Li2PtF6 (P42/mnm): theory against experiment

Lattice constant a. Experiment gives 4.643 Å (150 K, diffraction). Calculations give 4.636 Å with PBEsol and 4.624 Å with r2SCAN.

Volume. In the lab it is 10.93 Å³/atom (150 K, diffraction). Calculations give 10.94 Å³/atom with PBEsol, 10.23 Å³/atom with LDA, 10.83 Å³/atom with r2SCAN, 11.61 Å³/atom with PBE, 10.92 Å³/atom with the RPA on the volume (on PBEsol's orbitals), 10.61 Å³/atom with r2SCAN+rVV10, 10.98 Å³/atom with PET-OMAD-S (machine-learned potential) and 10.86 Å³/atom with PET-MAD-S 1.6 (machine-learned potential).

Lattice constant c. In the lab it is 9.14 Å (trirutile) and 9.123 Å (150 K, diffraction). Calculations give 9.166 Å with PBEsol and 9.117 Å with r2SCAN.